Computed values

Mg2PtSi2(001) (C2/m, #12) | r2SCAN | workfunction 4.38 eV
titanite-type CaGe2O5 (C2/c, #15) | r²SCANh | calculated band gap 4.50 eV
Li4Ni3Ti3Sb2O16 (C2/m) | r²SCAN+U | calculated band gap 2.25 eV
Y4Pd2InGe4(10-1) (C2/m, #12) | r2SCAN | surface energy per unit area 1.40 J/m2
PtSnTe (Pca21, #29) | r²SCAN+rVV10 | V/N 23.1 Å^3/atom
trirutile Cr2TeO6 | r²SCAN+U, at 300 K with vibrations | atomic volume at 300 K with phonon contributions (r2SCAN+U) 10.53 Å^3/atom; vs experimental value: volume 10.35 Å³/atom (diffraction)
Sc3Cu4Ge4 (Immm, #71) | r2SCAN | λ⟨ω²⟩ (r2SCAN) 72 meV² | r2SCAN logarithmically averaged phonon energy ħω_log 16.2 meV
Sc3Se2S2 (C2/m, #12) | r2SCAN | r2SCAN resistivity of a square wire of width 8 nm at 300 K, including any spin-orbit correction 45.1 μΩ·cm | electron transport relaxation time τtr at 300 K (Drude model, r2SCAN, incl. any SOC correction) 15.2 fs | Ziman resistivity ρe-ph at T = 77 K (r²SCAN plus SOC correction, if any) 3.78 μΩ·cm | unscreened plasma frequency (r2SCAN, spin-orbit corrected where applicable) 3.13 eV | phonon-limited TCR at 300 K (r2SCAN, including any SOC correction) 0.383 % per K | electrical resistivity anisotropy ratio (max/min) 1.81
SnVO4 (I41md, #109) | r²SCAN+U | ρ 5.90 g/cc | energy relative to competing phases 40 meV atom⁻¹
wurtzite-derived zinc antimony nitride | G₀W₀@r²SCAN (with r²SCAN's spin-orbit coupling added) | calculated minimum direct band gap (G0W0+SOC) 1.47 eV | calculated G₀W₀+SOC gap difference Eg(direct) − Eg(fundamental) 0.00 eV
Zr8O3N(023) (P2/m, #10) | r2SCAN | workfunction 3.05 eV
K2PtAs (Cmcm, #63) | r2SCAN | formation energy per atom -0.57 eV per atom
Sr2PrInTe5 (Cmc21, #36), carriers: both | HSE06 with spin-orbit coupling where it matters (remark: without spin-orbit coupling) | electron effective mass 0.31 m₀
Nd3ZnO (Cmcm, #63) | r2SCAN | ρ 7.26 g/cc | energy relative to competing phases 2 meV atom⁻¹ | Fermi-level density of states 0.67 per eV per atom
KEr4Ge4(110) (Pnma, #62) | r2SCAN | surface energy per unit area 0.71 J/m2
LiNb2O5 (P-1, #2) | PBEsol+U | high-frequency dielectric constant 5.69 | min. optical phonon freq. (Γ point) 95 cm^-1 | highest optical phonon frequency for q → 0 including the nonanalytic term 825 cm^-1